cubic ZrCaF6 in Fm-3m | hybrid DFT (HSE06) | calculated band gap 9.28 eV
Dion–Jacobson layered perovskite Nb3Ba2CsO10 | hybrid DFT (HSE06) | calculated band gap 2.77 eV [measured: band gap 3.25 eV (powder, diffuse reflectance)]
tetragonal InNaH4 in I41/a | hybrid DFT (HSE06) | calculated band gap 4.47 eV
monoclinic PSCl in P21/c | HSE06+D3 | calculated band gap 3.48 eV
tetragonal PdAgRb2Cl5 in P4/mmm | hybrid DFT (HSE06) | calculated band gap 1.93 eV
trigonal CeLi2Br6 in P-31m | r2SCAN+rVV10 | calculated band gap 1.24 eV
hexagonal TaBiSe2 in P-6m2 | DFT (r2SCAN) | calculated band gap 0.00 eV
orthorhombic RbIF2 in Pnnm | r2SCAN+rVV10 | calculated band gap 3.04 eV